crystal  space group  system  experimental value  functional  remark  result
trigonal Se  -  (0001) biaxial strain, ε = -3.6%  -  PBE+D3(BJ)  -  out-of-plane strain normal to (0001) 2.091 %
wurtzite InN  P63mc  +0.75% uniaxial strain along [1-100]  InN (F-43m): highest zone-centre phonon 457 cm⁻¹ (film, Raman scattering)  r2SCAN  without LO-TO splitting  top zone-centre optical mode 569 1/cm